DFT results

Calculations on SbO2At (space group No. 63) with rVV10 (remark: without LO-TO splitting) yield a top optical phonon of 603 cm-1.

With SevenNet-0 (machine-learned potential), we obtain for MgCdHg4Te6 (space group No. 156) (remark: without LO-TO splitting) a top optical phonon of 235 cm-1.

With SevenNet-0 (machine-learned potential), we obtain for PbCdSnS3 (space group No. 156) (biaxially strained by -1.5% in the (0001) plane) (remark: without LO-TO splitting) a top optical phonon of 252 cm-1.

Calculations on ordered Mg0.75Cd0.25Te (space group No. 215) (under 2 GPa) with PBEsol (remark: without LO-TO splitting) yield a top optical phonon of 283 cm-1.

With PBEsol, we obtain for Li3MoO3F3 (space group No. 146) (biaxially strained by -1% in the (0001) plane) (remark: without LO-TO splitting) a top optical phonon of 922 cm-1.

Calculations on PdNi2Ga (space group No. 123) with HSE06 (remark: doubtful: it relaxed to a cell whose proportions differ from the given one's by over 8%; without LO-TO splitting) yield a top optical phonon of 243 cm-1.

Calculations on ordered Mg0.5Hg0.5S (space group No. 166) with r2SCAN (remark: without LO-TO splitting) yield a top optical phonon of 389 cm-1.

Calculations on Al2B4N3P3 (space group No. 21) (+1.5% strain applied along the [100] axis) with PBEsol (remark: without LO-TO splitting) yield a top optical phonon of 894 cm-1.

Calculations on Mg2AlNbO6 (space group I4/m) with MACE-MPA-0 (machine-learned potential) (remark: without LO-TO splitting) yield a top optical phonon of 892 cm-1.

Calculations on BeZn3S4 (space group R3m) (+0.8% uniaxial strain along [1-100]) with r2SCAN (remark: without LO-TO splitting) yield a top optical phonon of 594 cm-1.

With PBEsol, we obtain for HfZrO4 (space group Pmn21) (+1.5% uniaxial strain along [100]) (remark: without LO-TO splitting) a top optical phonon of 680 cm-1.

With r2SCAN, we obtain for K2TlInI4 (space group P2/m) (remark: without LO-TO splitting) a top optical phonon of 115 cm-1.

Calculations on SnGeSeTe (space group No. 99) (under 4.5 GPa) with PBEsol (remark: without LO-TO splitting) yield a top optical phonon of 151 cm-1.

Calculations on Ca2La4CoNi3 (space group No. 8) (biaxially strained by +1% in the (001) plane) with PET-OMat-S (machine-learned potential) (remark: without LO-TO splitting) yield a top optical phonon of 157 cm-1.

With PET-OMat-S (machine-learned potential), we obtain for IrAg7 (space group No. 225) (remark: without LO-TO splitting) a top optical phonon of 177 cm-1.

With HSE06, we obtain for BaPb2Te3 (space group No. 164) (lattice fixed to that of BaSn2Te3) (remark: without LO-TO splitting) a top optical phonon of 129 cm-1.

With optB88-vdW, we obtain for TiIn3 (space group No. 139) (remark: without LO-TO splitting) a top optical phonon of 178 cm-1.

Calculations on MgCu2SiSSe3 (space group No. 8) with MACE-MPA-0 (machine-learned potential) (remark: without LO-TO splitting) yield a top optical phonon of 427 cm-1.

Calculations on NiO2F2 (space group No. 2) (-2.4% strain applied along the [010] axis) with rVV10 (remark: without LO-TO splitting) yield a top optical phonon of 1183 cm-1.

Calculations on VPd2Ag (space group P4/mmm) with HISS (remark: without LO-TO splitting) yield a top optical phonon of 283 cm-1.

With HSE06, we obtain for YAu2In (space group No. 225) (lattice fixed to that of ZrAu2In) (remark: without LO-TO splitting) a top optical phonon of 181 cm-1.

With MACE-MPA-0 (machine-learned potential), we obtain for HfFeIrIn (space group No. 216) (remark: without LO-TO splitting) a top optical phonon of 173 cm-1.

Experiment gives unstrained SiC (3-layer polytype, F-43m) a highest zone-centre phonon of 795 cm⁻¹ (Raman). With r2SCAN+D3(BJ), we obtain for silicon carbide (space group No. 65) (biaxially strained by +1.6% in the (001) plane) (remark: without LO-TO splitting) a top optical phonon of 1417 cm-1.

With HSE06, we obtain for WVN (space group P3m1) (remark: without LO-TO splitting) a top optical phonon of 575 cm-1.